We ran r2SCAN meta-GGA on monoclinic Pt2CuAl5 (space group Pm) and found that its volume is 15 A^3/atom.
We ran SevenNet-l3i5 (machine-learned potential) on cubic Al (aluminium) (space group Fm-3m) (at 12 gigapascals) and found that its volume is 15 A^3/atom. In experiments on Al (Fm-3m) at ambient pressure, the volume is 16.41 Å³/atom (diffraction).
We ran PET-MAD-S 1.6 (machine-learned potential) on monoclinic GePb3C6 (space group Cm) and found that its volume is 17 A^3/atom.
When monoclinic BaSb2 (space group P21/m) (ε_[010] = -1.5%, uniaxial) is calculated with PET-MAD-S 1.6 (machine-learned potential), the volume is 36 A^3/atom.